Computed values

At the r2SCANh level, As6 Ga17 In1 O42 (P1) shows a cell volume per atom of 11.6 Å^3/atom.
At the r2SCAN meta-GGA level, a H interstitial defect (H$_{i}$) in Cu1 Pd6 Sn2 (C2/m) shows a single-atom hydrogen binding energy in the host of -0.04 eV, a partial atomic volume of a single added H atom of 3.6 Å^3 and a total magnetic moment of the cell with one extra H atom relative to the pristine cell of 0.00 μ_B.
According to r2SCAN+U, Ba1 Co6 O42 Si12 Sr11 (P1) has a total magnetic moment per atom of 0.00 μ_B/atom.
At the r2SCAN meta-GGA level, Ni1 Si1 Ti4 (P4/mcc) shows a mass density of 5.05 g/cm3, a ΔE vs. competing phases of 32 meV/atom, a cohesion energy of 5.14 eV per atom and a N(E$_F$) of 0.80 per eV per atom.
At the r2SCAN meta-GGA level, Zr2TcIn (Fm-3m) shows an average surface energy of the equilibrium crystal shape of 1.50 J/m^2, a Wulff shape flatness of 1, an elongation of the equilibrium morphology of 1, a sphericity of the Wulff shape of 0.95 and a formation energy ΔE$_f$ for a 5 nm crystallite of -0.070 eV per atom.
At the r2SCAN meta-GGA level, the (112) facet of Be1 Ga2 N4 Si1 (I$\bar{4}$2m) (remark: may be polar) shows an E$_{surf}$ of 2.81 J/m^2.
At the r2SCAN meta-GGA level, ThCr2Si2-type SrCo$_2$Si$_2$ shows a bulk modulus of 82 GPa.
At the r2SCAN meta-GGA level, the (01-12) surface of MnFeGe (P-3m1) shows an E$_{surf}$ of 1.34 J/m^2.
According to r2SCAN meta-GGA, the (010) facet of Bi25 Ga1 O39 (P1) has an E$_{surf}$ of 0.48 J/m^2.
According to r2SCAN meta-GGA, NaCl-type gallium mononitride has a mass density of 7.42 g/cm3, a ΔE vs. competing phases of 475 meV/atom and a cohesion energy of 3.99 eV per atom. When GaN (P63mc) is measured, the density is 6.1 g/cm³ (298 K) and the cohesive energy is 4.48 eV per atom (printed per chemical bond, four bonds per atom pair).
At the r2SCAN meta-GGA level, ScPdGa (Pnma) shows a surface energy for the energetically favored orientation and termination of 1.27 J/m^2 and a work function of the most stable termination of the lowest-energy surface of 3.81 eV.
According to HSE06 with spin-orbit coupling where it matters, at 300 K, alpha-AgSbS2 (C2/c) has a hole density-of-states effective mass (HSE06) of 2.50 mₑ.
At the r2SCAN meta-GGA level, the (11$\bar{2}$) facet of Ca5 Ge2 N6 (C2/c) shows an E$_{surf}$ of 1.00 J/m^2.
According to r2SCAN+rVV10, Ce4 Te3 (I$\bar{4}$3d) has a largest atom-resolved magnetic moment of 1.34 μ_B, a net magnetization of 0.00 T, an absolute DOS spin polarization at E$_F$ of 0.00 % and an energy of the lowest non-ferromagnetic order relative to the ferromagnetic state of -39 meV per magnetic atom.
According to r2SCAN meta-GGA, the (221) facet of Cr1 Re1 Ta2 (Fm$\bar{3}$m) (spin-unpolarized) has an E$_{surf}$ of 3.51 J/m^2.
According to r2SCAN meta-GGA, B1 Bi3 O9 Te1 (P6$_3$) has an enthalpy of formation of -1.55 eV per atom.
At the r2SCAN+rVV10 level, Cl3 Li1 Zn1 (Cmc2$_1$) shows a modulus of rigidity (G) of 11 GPa and an elastic modulus of 28 GPa.
At the r2SCAN meta-GGA level, Fe3 Pd4 (C2/m) shows a cell volume per atom of 13.9 Å^3/atom.
According to RPBE, the (001) facet of B2 La3 N4 (Immm) (slab: large) has an oxygen adsorption energy calculated with the RPBE functional of -1.376 eV.
At the r2SCAN meta-GGA level, Hf1 Li1 Mn1 Se4 (Imma) shows a total magnetic moment per atom of 0.00 μ_B/atom.
According to r2SCAN+rVV10, S1 Te2 Y2 (Fddd) has an enthalpy of formation of -1.91 eV per atom.
According to r2SCAN meta-GGA, the (001) facet of B8 Sc1 Si2 Y4 (P4/mbm) has an E$_{surf}$ of 1.63 J/m^2.
At the r2SCAN+rVV10 level, Si1 Y2 Zn5 (P2$_1$/m) shows a bulk modulus of 86 GPa.
At the r2SCAN meta-GGA level, the (110) facet of Cu3 O12 Ru4 (Im$\bar{3}$) shows a ΔE_Cl* (r2SCAN) of -0.59 eV.
At the HSE06 hybrid DFT level, Fe2 O5 Sr3 (Immm) shows a cell volume per atom of 14.5 Å^3/atom.
At the the study of a defect in HSE06 (with r2SCAN's lattice and size correction) level, Si on Bi's site in Bi10Mo3O24 (C2) shows a HSE06 donor ionization energy of 0.85 eV and a depth of the deepest CTL from the closest band edge (HSE06 hybrid functional) of 0.85 eV.
At the DFT (PBEsol) level, YAM (yttrium aluminium monoclinic) (compare: mixture) shows a PBEsol equilibrium volume of 13.42 Å^3/atom and a PBEsol formation energy of -3.460 eV per atom. Measurements on it find a volume of 13.60 Å³/atom (293 K, diffraction).
According to r2SCAN meta-GGA, ZrSb (P63/mmc) has a total magnetic moment per atom of 0.00 μ_B/atom.
At the the study of a defect (r2SCAN, against HSE06's band edges, with one trapped carrier's self-interaction removed) level, a Cd dopant on a Sc site (Cd$_{Sc}$) in Ba5 O14 Sc6 (Cmc2$_1$) shows a ΔE$_f$ of the defect at midgap under optimal growth conditions for its formation of -0.18 eV.
According to r2SCAN meta-GGA, BaLaSi2 (Cmcm) has an elongation of the equilibrium morphology of 1.36, a Wulff shape flatness of 1.317, a dominant facet family's share of the equilibrium crystal shape (ECS) area of 24 %, an average surface energy of the equilibrium crystal shape of 0.68 J/m^2, a formation energy ΔE$_f$ for a 5 nm crystallite of -0.524 eV per atom and a sphericity of the Wulff shape of 0.91.
According to r2SCANh, Mg16 N1 O48 Sn15 (R3) has a calculated band gap of 2.85 eV.
At the r2SCAN+rVV10 level, Ca1 Ga2 Te4 (Cccm) shows a modulus of rigidity (G) of 18 GPa and an elastic modulus of 45 GPa.